Simulation summary

Crystal & Space group & Theory & Average volume per atom [A^3/atom] & measured \\
\hline
ScTlSe2 & R-3m & MACE-MPA-0 (machine-learned potential) & 26.6 & - \\
MoTi & No. 221 & PET-OMat-S (machine-learned potential) & 15.8 & - \\
Al4GaInSb2As4 & No. 8 & r2SCAN & 25.9 & - \\
Sc3As2S & No. 12 & r2SCAN+SOC & 19.6 & - \\
Ba2SrY3Ag3In3 & Imm2 & PBEsol & 28.3 & - \\
PdCu4Ni2 & P-1 & PBEsol & 11.5 & - \\
MoYN3 & No. 11 & PBEsol & 15.1 & - \\
CuCo7 & No. 44 & MACE-MPA-0 (machine-learned potential) & 11.0 & - \\
W8Ru6CoNi & Cmmm & SevenNet-l3i5 (machine-learned potential) & 14.7 & - \\
Cu2AgMg & No. 139 & EAM (force field) & 16.0 & - \\
CuCo2Mo & No. 139 & HSE03 & 11.5 & - \\
BeTe & No. 216 & PBEsol & 22.0 & - \\
La4AsTe3 & No. 166 & PET-MAD-S 1.6 (machine-learned potential) & 32.8 & - \\
Nb4Hf5C6 & No. 1 & PET-OMAD-S (machine-learned potential) & 13.7 & - \\
Ga4In3TlC6 & No. 6 & PBEsol & 15.2 & - \\
Zn2HgBeS4 & No. 160 & HSE06 & 19.8 & - \\
ordered Bi2S1.5Te1.5 & No. 8 & rev-vdW-DF2 & 30.1 & - \\
LaCo2AsN & Cmcm & r2SCAN & 14.6 & - \\
SrLa2Sn2 & P4/mbm & r2SCAN+SOC & 34.6 & - \\
Zn4SSePo2 & No. 121 & PET-MAD-S 1.6 (machine-learned potential) & 26.0 & - \\
ordered Zn0.75Cd0.25S & No. 6 & Stillinger-Weber (force field) & 21.0 & - \\
Sc6As2SeS3 & No. 5 & BEEF-vdW & 19.4 & - \\
3R-InAgO2 & - & PBE0 & 14.8 & volume = 14.63 Å³/atom (diffraction) \\
Y3IrAg2 & P-3m1 & r2SCAN & 22.2 & - \\
NaBGeO4 & No. 82 & r2SCAN & 11.4 & - \\
Al3In2PdY3 & No. 189 & r2SCAN & 21.9 & - \\
Pd2ZrMg & No. 63 & r2SCAN & 17.9 & - \\
Bi2SO6 & C2/c & HSE06 & 13.3 & - \\
AuKSe & No. 63 & HSE06 & 31.6 & volume = 29.27 Å³/atom (diffraction) \\
SnIn2Cu6Pd6 & No. 12 & PET-MAD-S 1.6 (machine-learned potential) & 14.7 & - \\
GaSbSeTe2 & Cm & r2SCAN+D3(BJ) & 30.5 & - \\
VNbZrN & No. 99 & r2SCAN & 14.2 & - \\